| Compound | Symmetry | System | Method | Remark | Result | measured |
|---|---|---|---|---|---|---|
| RbCsO₂ | Pmmm, #47 | 2 + 2 superlattice | PBEsol | - | mass per unit volume 4.422 g/cc; mean nearest-neighbor separation 2.177 Å; length of lattice vector a 4.229 Å; cell length b 6.159 Å; lattice parameter c 14.44 Å; average bond length from Rb to its 6 closest atoms 2.842 Å | - |
| MoHfCN | P3m1, #156 | 1 + 1 superlattice | PBE | - | mass per unit volume 10.80 g/cc; mean nearest-neighbor separation 2.229 Å; length of lattice vector a 3.065 Å; lattice parameter c 5.674 Å; average bond length from N to its 6 closest atoms 2.274 Å; average bond length from C to its 6 closest atoms 2.264 Å | - |
| Fe2TeSeS2 | Pm | 1 + 1 superlattice | PBE | doubtful: the gap is so narrow that the bands may be inverted | orientationally averaged effective hole mass (harmonic average) 0.688 mₑ | - |
| LaHO2 | P21/m | - | MACE-MPA-0 (machine-learned potential) | - | heat of formation -2.8 eV per atom | - |
| WS₂ | - | sheet, two layers, parallel, S over S | LDA (VWN) | - | calculated electronic band gap 1.6 eV | - |
| Hf₂GeSiS₂ | P4̄m2, #115 | - | PBEsol | - | heat of formation -1.2 eV per atom | - |
| LiRbSe | P4/nmm, #129 | - | r²SCAN | - | length of lattice vector a 4.602 Å; lattice parameter c 7.521 Å; mass per unit volume 3.574 g/cc; mean nearest-neighbor separation 2.926 Å; average bond length from Se to its 4 closest atoms 2.669 Å | - |
| WMoS₃Se | P3m1, #156 | 2 + 2 superlattice | GLLB-SC | - | conduction-band effective mass 0.64 mₑ | - |
| Al₂KCsF₈ | P4̄m2, #115 | 1 + 1 superlattice | PET-MAD-S 1.6 (machine-learned potential) | - | heat of formation -3.5 eV per atom | - |
| SiGe | Pmma | 4 + 4 superlattice | PBE | - | calculated electronic band gap 0.4 eV | Si0.5Ge0.5 (alloy, amorphous): optical gap = 1.43 eV (film, hydrogenated a-Si,Ge:H, about 50 at.% Ge, magnetron sputtered, Tauc plot) |
| GaInTe₂ | - | sheet, two layers, turned 180°, Te over Ga | HSE06@PBE | - | calculated electronic band gap 1.3 eV | - |
| NbYBe₂Si₂ | P3̄m1, #164 | - | r²SCAN | - | DOS near EF (about ±0.4 eV) 0.220 states/eV per atom | - |
| Sc₂CdSe₄ | - | sheet | PBE | - | calculated lowest direct bandgap 1.408 eV | - |
| AlAs | - | - | PBE+D3(BJ) | - | empirical Vickers hardness estimate 6.069 GPa; speed of sound (longitudinal, polycrystalline) 5.848 km/s; polycrystalline transverse sound velocity 3.293 km/s; Debye temperature ΘD from the average sound velocity 384.5 K | Vickers hardness = 5 GPa (zincblende), longitudinal speed of sound = 5.7 km/s (approximate, derived from GaAs/AlAs superlattice line frequencies with elastic model, along growth axis, Raman folded acoustic phonons), Debye temperature = 417 K (sphalerite) |
| BiNaTe₂ | P3m1, #156 | - | GW (G0W0@LDA) | - | calculated electronic band gap 1.3 eV | - |
| SnCs₂GeBr₆ | P4/mmm, #123 | 1 + 1 superlattice | PBEsol | - | calculated electronic band gap 0.0 eV | SnCs2GeBr6 (alloy, Pm-3m): band gap = 1.9 eV (diffuse reflectance) |